DFT results

| crystal | symmetry | method | calculated band gap [eV] | lab value |
|---|---|---|---|---|
| CaTa₄O₁₁ | P6₃22, hexagonal | DD-r2SCANH with spin-orbit coupling | 5.66 | band gap = 4.5 eV (optical transmission) |
| Ra₃Hg | P6₃/mmc, hexagonal | r²SCAN | 0.00 | - |
| γ-caesium tin bromide | - | G0W0 with spin-orbit coupling | 1.54 | - |
| takedaite (tricalcium borate) | - | r2SCAN+rVV10 | 5.67 | - |